Computed values

| Compound | Space group | Case | Method | Remark | Result | experiment |
|---|---|---|---|---|---|---|
| ordered Hf0.5Ti0.5ZrSeO5 | Cm, #8 | - | r2SCAN+D3(BJ) | doubtful | electron effective mass 4.44 m_e | - |
| Al8Ga2V | P-1, #2 | (001) surface plane, film thickness 20.8 Å | HSE06 | - | work function Φ 4.27 eV | - |
| Al4CuRu | I4/mmm, #139 | Ag_Ru, 1 out of 4 | r2SCAN | - | density of states within about 0.4 eV of the Fermi energy 0.370 states/eV per atom | - |
| InY3O | P63/mmc, #194 | Se_O, 1 out of 6 | OFR2 | - | density of states within about 0.4 eV of the Fermi energy 0.840 states/eV per atom | - |
| Ca2Sr3Sb3 | P63/mcm, #193 | - | PBEsol | - | density of states within about 0.4 eV of the Fermi energy 0.350 states/eV per atom | - |
| SnInMg14 | P4/mmm, #123 | V_Mg⁰ (site 3 of 5), supercell of 32 atoms | r2SCAN | - | density of states within about 0.4 eV of the Fermi energy 0.384 states/eV per atom | - |
| beta-tridymite SiO2 | P63/mmc, #194 | - | PBEsol | - | volume per atom 17.1 A^3/atom | volume = 15.23 Å³/atom (diffraction) |
| ordered Ta0.5Nb0.5CuAl | Amm2, #38 | - | r2SCAN | - | lattice parameter along the a axis 8.041 Å; unit-cell parameter b 5.047 Å; unit cell dimension c 8.541 Å | - |
| kesterite SnZnCu2S4 | - | Lu_Sn, 1 out of 4 | MACE-MPA-0 (machine-learned potential) | - | substitutional energy -3.08 eV | - |
| ZrHfS | Imm2, #44 | - | PBEsol | - | formation energy from the elements -1.14 eV/atom | - |
| BaAs2P | C2/m, #12 | - | HSE06 | - | calculated Eg 0.99 eV | - |
| Ba2MgAs2 | Cmc21 | (100) surface, 9.1 Å film | r2SCAN | - | calculated Eg 0.83 eV | - |
| InCuNi4 | F-43m, #216 | V_In⁰, supercell of 24 atoms | PBEsol | not the ground state; doubtful | density of states within about 0.4 eV of the Fermi energy 1.060 states/eV per atom | - |
| H2V2O5 | C2/m | - | r2SCAN+D3(BJ) | - | formation energy from the elements -2.06 eV/atom | - |
| BiSn2Ag | P21/m, #11 | - | HSE06 | - | calculated Eg 0.00 eV | - |
| SnInAu | P63mc, #186 | V_In⁰, supercell of 24 atoms | TM | - | density of states within about 0.4 eV of the Fermi energy 0.417 states/eV per atom | - |
| YAu | Cmcm | (100) surface, 7.4 Å film | PBEsol | - | work function Φ 3.33 eV | - |
| LiZnCl3 | Cmc21 | Ga substituting for Zn, 1 in 6 | HSE06+D3(BJ) | doubtful: it includes the strain energy of another functional's geometry | substitutional energy 1.84 eV | - |
| ilmenite-type ZnTiO3 | R-3 | Se substituting for Zn, 1 in 8 | r2SCAN | - | substitutional energy 5.17 eV | - |
| cubic SnBaO3 | Pm-3m, #221 | B_Sn, 1 out of 8 | BEEF-vdW | doubtful: the cell isn't fully relaxed | substitutional energy 1.44 eV | - |
| MgLiN | F-43m, #216 | (110) surface plane, film thickness 8.8 Å | MACE-MPA-0 (machine-learned potential) | - | specific surface energy 1.23 J m-2 | - |
| CrLaF6 | Fm-3m, #225 | - | HSE12s | - | calculated Eg 7.18 eV | - |
| ordered Cs1.5K0.25Na0.25S | I-42m, #121 | - | BEEF-vdW | doubtful: the cell and its end members may not have kept one structure | mixing energy relative to Cs3KS2 and Cs3NaS2 in the P-4m2 structure -1.704 meV per atom | - |
| AlGa5As2Sb4 | Pmm2, #25 | Cu_i⁰, 24-atom simulation cell, with respect to the elemental phases | r2SCAN | doubtful | energy of formation 1.74 eV | - |
| InCu2Gd | Fm-3m, #225 | (110) surface plane, film thickness 9.3 Å | PBEsol | - | mean nearest-neighbor separation 2.752 Å; vertical distance between the film's topmost and bottommost nuclei 7.546 Å; min. internuclear distance 2.724 Å | - |
| BiTaTi2 | P4/mmm, #123 | (110) surface plane, film thickness 9.8 Å | r2SCAN | - | mean nearest-neighbor separation 2.787 Å; vertical distance between the film's topmost and bottommost nuclei 8.375 Å; min. internuclear distance 2.672 Å | - |
| ZrS2Br2 | - | Sb substituting for S (site 1 of 2) in a sheet, 8.33% Sb | PBEsol | doubtful | ionization potential 5.40 eV | - |
| Sr2HfPbO6 | P21/c | N substituting for O (site 2 of 3), 1 in 24 | HSE06 | - | calculated largest energy gap near the Fermi level 2.397 eV; calculated highest occupied to lowest unoccupied eigenvalue gap 2.397 eV; cell spin magnetic moment 1 μ_B; largest single-site spin moment (m_max) 0.751 μ_B | - |
| orthorhombic PdS2 | - | - | r2SCAN | doubtful: it includes the strain energy of another functional's geometry | formation energy from the elements -0.36 eV/atom | formation enthalpy = -19.4 kcal/mol (298 K) |
| UB2O6 | - | sheet | PBEsol | - | ionization potential 7.92 eV | - |
| Al4Ni2CoIr | R-3m, #166 | - | HSE06 | - | density of states within about 0.4 eV of the Fermi energy 0.176 states/eV per atom; electron spin polarization in an energy window around EF 38.37 %; largest single-site spin moment (m_max) 1.548 μ_B | - |
| AuScBaSe3 | P21/m, #11 | - | r2SCAN | - | volume per atom 25.9 A^3/atom | - |